monoclinic Ni5Pt3Pd6Al2 (space group No. 5)
functional: GGA-PBEsol
remark: doubtful
magnetic moment: 0.23 μB per atom

Pd3S (space group Cmcm), Br substituting for S, 1 in 8
functional: r²SCAN
density of states within about 0.4 eV of the Fermi energy: 0.503 states/eV per atom

tetragonal Sr2Cu2ZnO2S2 (space group No. 139)
functional: r²SCAN+D4
theoretical largest spacing between adjacent energy levels near the Fermi level: 1.317 eV
theoretical energy separation between the highest filled and lowest empty states: 1.317 eV
experimental value: band gap 2.7 eV

triclinic Ga4Al3As7 (space group No. 1), tin substitutional on aluminum (Sn_{Al}) (site 2 of 2), 1 in 6
functional: LDA
remark: doubtful: it includes the strain energy of another functional's geometry
energy of substitution: 1.62 eV

CoPTe (space group Pmn21), (100) surface, 5.4 Å film
functional: r²SCAN
electron work function: 4.89 eV

Hf2Ni3 (space group Cmce)
functional: LDA
remark: doubtful: it includes the strain energy of another functional's geometry
heat of formation: -0.44 eV atom⁻¹

orthorhombic CaAuZn3 (space group No. 63)
functional: vdW-DF3-opt2
remark: doubtful: it includes the strain energy of another functional's geometry
heat of formation: -0.40 eV atom⁻¹

tetragonal AgInGa2 (space group No. 123), zinc substitutional on silver (Zn_{Ag}), 1 in 8
functional: GGA-PBEsol
density of states within about 0.4 eV of the Fermi energy: 0.359 states/eV per atom

rhombohedral arsenic telluride, free-standing 2D crystal, 3 layers
functional: LDA
electron affinity: 4.59 eV

orthorhombic SrAs(100) slab (space group No. 71), 13.7 Å film
functional: r²SCAN
theoretical Eg (direct): 0.724 eV

tetragonal BaPdCuSb2(100) slab (space group No. 129), 9.3 Å film
functional: HSE
theoretical band gap: 0.00 eV

ZrAuAl2, (001)-cut slab, about 13 Å thick (on the ordered crystal's own axes)
functional: r²SCAN
electron work function: 4.29 eV

orthorhombic Sr2CdSb2(100) slab (space group No. 36), 9.5 Å film
functional: TASK
electron affinity: 1.92 eV

monoclinic Y2TaNbN4O2 (space group No. 6)
functional: LAK
heat of formation: -2.20 eV atom⁻¹

rhombohedral HfSeHBr (space group No. 160), free-standing 2D crystal, 1 layer
functional: rVV10
theoretical band gap: 2.13 eV

orthorhombic LaRu2GeN (space group No. 63), neutral ruthenium vacancy (V_{Ru}), 30-atom cell, from the pure elements
functional: PET-OMAD-S (machine-learned potential)
E_form: 1.06 eV